First-principles data

AlFeRh2 [Fm-3m] / r2SCAN / largest site-resolved magnetic moment 3.44 μB / magnetization 0.99 T / absolute value of the spin polarization at EF 77 % / E(lowest non-FM order) − E(FM) 39 meV per magnetic atom
CaNi2O6Pr [R32] / r2SCAN (remark: 4f moments left out) / largest site-resolved magnetic moment 0.61 μB / magnetization 0.11 T / absolute value of the spin polarization at EF 100 % / E(lowest non-FM order) − E(FM) 27 meV per magnetic atom
Zr2Re [I4/mmm] / r2SCAN / largest site-resolved magnetic moment 0.27 μB / magnetization 0.00 T / absolute value of the spin polarization at EF 0.0 % / E(lowest non-FM order) − E(FM) -33 meV per magnetic atom
CrMg2MnTe4 [C2] / r²SCAN+rVV10 (remark: the magnetic order is undecided) / largest site-resolved magnetic moment 4.36 μB / magnetization 0.05 T
SnTi2 [I4/mmm] / r2SCAN / largest site-resolved magnetic moment 0.76 μB / magnetization 0.00 T / absolute value of the spin polarization at EF 0.0 % / E(lowest non-FM order) − E(FM) -4.1 meV per magnetic atom
B4EuOs [Cmmm] / r2SCAN / largest site-resolved magnetic moment 6.39 μB / magnetization 1.16 T / absolute value of the spin polarization at EF 63 % / E(lowest non-FM order) − E(FM) 13 meV per magnetic atom
BeCo4MgSi2 [P4/mmm] / r2SCAN / largest site-resolved magnetic moment 0.66 μB / magnetization 0.00 T / absolute value of the spin polarization at EF 0.0 % / E(lowest non-FM order) − E(FM) -17 meV per magnetic atom
AgBa2F6 [I4/mmm] / r²SCAN+rVV10 (remark: the magnetic order is undecided) / largest site-resolved magnetic moment 0.56 μB / magnetization 0.08 T / absolute value of the spin polarization at EF 99 % / E(lowest non-FM order) − E(FM) 0.0 meV per magnetic atom
CaPrCo2O6 [R32] / r2SCAN (remark: 4f moments left out) / largest site-resolved magnetic moment 2.71 μB / magnetization 0.54 T / E(lowest non-FM order) − E(FM) 21 meV per magnetic atom
TcMnAs [P-62m] / r2SCAN / largest site-resolved magnetic moment 3.83 μB / magnetization 1.02 T / absolute value of the spin polarization at EF 75 % / E(lowest non-FM order) − E(FM) 49 meV per magnetic atom
tetragonal CrB [I41/amd] / r2SCAN (remark: the magnetic order is undecided) / largest site-resolved magnetic moment 0.45 μB / magnetization 0.00 T / absolute value of the spin polarization at EF 0.0 % / E(lowest non-FM order) − E(FM) -2 meV per magnetic atom
ThFe2B2 [I4/mmm] / r2SCAN / largest site-resolved magnetic moment 1.58 μB / magnetization 0.00 T / absolute value of the spin polarization at EF 0.0 % / E(lowest non-FM order) − E(FM) -16.6 meV per magnetic atom
CrCsI6Mn [C2] / r²SCAN+U / largest site-resolved magnetic moment 4.54 μB / magnetization 0.25 T / E(lowest non-FM order) − E(FM) 31 meV per magnetic atom
N2ScTi [P6_3/mmc] / r2SCAN / largest site-resolved magnetic moment 0.32 μB / magnetization 0.00 T / absolute value of the spin polarization at EF 0.0 % / E(lowest non-FM order) − E(FM) -5 meV per magnetic atom
ILiMnO6 [R3] / r²SCAN+U / largest site-resolved magnetic moment 2.62 μB / magnetization 0.39 T / E(lowest non-FM order) − E(FM) 3 meV per magnetic atom
Cu2O3Sr [Cmmm] / vdW-DF-cx / largest site-resolved magnetic moment 0.26 μB / magnetization 0.00 T / E(lowest non-FM order) − E(FM) -8 meV per magnetic atom
In5Ti2 [P4/mbm] / r²SCAN+rVV10 / largest site-resolved magnetic moment 0.78 μB / magnetization 0.00 T / absolute value of the spin polarization at EF 0.0 % / E(lowest non-FM order) − E(FM) -12 meV per magnetic atom
LiNbO3-type FeO3Sc / r²SCAN+U / largest site-resolved magnetic moment 3.91 μB / magnetization 0.00 T / E(lowest non-FM order) − E(FM) -165 meV per magnetic atom; vs experiment: ordered moment 3.71 μB (for Fe, roughly, at 5 K)
Cs2I6Mn [Fm-3m] / r²SCAN+rVV10 (remark: the magnetic order is undecided) / largest site-resolved magnetic moment 3.65 μB / magnetization 0.10 T / absolute value of the spin polarization at EF 38 % / E(lowest non-FM order) − E(FM) 2.4 meV per magnetic atom
Pt2O3F2 [C2/m] / r2SCAN (remark: the magnetic order is undecided) / largest site-resolved magnetic moment 0.27 μB / magnetization 0.05 T / absolute value of the spin polarization at EF 5 % / E(lowest non-FM order) − E(FM) 2.9 meV per magnetic atom
hexagonal antiperovskite Ba3LiN / r²SCAN+rVV10 / largest site-resolved magnetic moment 0.11 μB / magnetization 0.03 T / absolute value of the spin polarization at EF 19 %
Cu3Sb4Zr3 [I-43d] / r2SCAN (remark: the magnetic order is undecided) / largest site-resolved magnetic moment 0.05 μB / magnetization 0.02 T / absolute value of the spin polarization at EF 1 % / E(lowest non-FM order) − E(FM) 0.0 meV per magnetic atom
CuNiPt3Y [P-6m2] / r2SCAN / largest site-resolved magnetic moment 0.66 μB / magnetization 0.11 T / absolute value of the spin polarization at EF 26 % / E(lowest non-FM order) − E(FM) 5 meV per magnetic atom
F4FeTl [P4/mmm] / r2SCAN / largest site-resolved magnetic moment 3.95 μB / magnetization 0.00 T / E(lowest non-FM order) − E(FM) -157 meV per magnetic atom
B2GdNdO6 [P2_1/m] / r2SCAN (remark: 4f moments left out; the magnetic order is undecided) / largest site-resolved magnetic moment 6.88 μB / magnetization 0.00 T / E(lowest non-FM order) − E(FM) 0.0 meV per magnetic atom
HgO3U [Pm-3m] / r²SCAN+D4 / largest site-resolved magnetic moment 0.60 μB / magnetization 0.04 T / absolute value of the spin polarization at EF 35 % / E(lowest non-FM order) − E(FM) 10 meV per magnetic atom
LiMnS2 [I4_1/amd] / r2SCAN / largest site-resolved magnetic moment 3.78 μB / magnetization 0.72 T / absolute value of the spin polarization at EF 100 % / E(lowest non-FM order) − E(FM) 9 meV per magnetic atom
BCeGa2Ru2 [P4/mmm] / r2SCAN (remark: the magnetic order is undecided) / largest site-resolved magnetic moment 0.88 μB / magnetization 0.00 T / absolute value of the spin polarization at EF 0.0 % / E(lowest non-FM order) − E(FM) -4 meV per magnetic atom
Cd3MnSe4 [P3m1] / r²SCAN+rVV10 / largest site-resolved magnetic moment 4.30 μB / magnetization 0.00 T / E(lowest non-FM order) − E(FM) -55 meV per magnetic atom
LiIrO3 [Pmma] / r2SCAN / largest site-resolved magnetic moment 0.50 μB / magnetization 0.00 T / absolute value of the spin polarization at EF 0.0 % / E(lowest non-FM order) − E(FM) -12 meV per magnetic atom
chalcopyrite AgFeSe2 / HSE06 / largest site-resolved magnetic moment 3.73 μB / magnetization 0.00 T / E(lowest non-FM order) − E(FM) -334 meV per magnetic atom
NaFeO2 [Fd-3m] / r²SCAN+U / largest site-resolved magnetic moment 4.02 μB / magnetization 0.00 T / E(lowest non-FM order) − E(FM) -2 meV per magnetic atom; vs experiment: NaFeO2 (R-3m): saturation moment per atom 1.25 μB (in a saturating field, pulsed-field magnetization to 25 T); NaFeO2 (β, Pna21): ordered moment 4.2 μB (for Fe, 290 K)